crystal	symmetry	theory	volume [Å³/atom]	observed
Bi3CsSe5	Pnma, #62	r²SCANh	33	volume 32.86 Å³/atom (293 K, diffraction)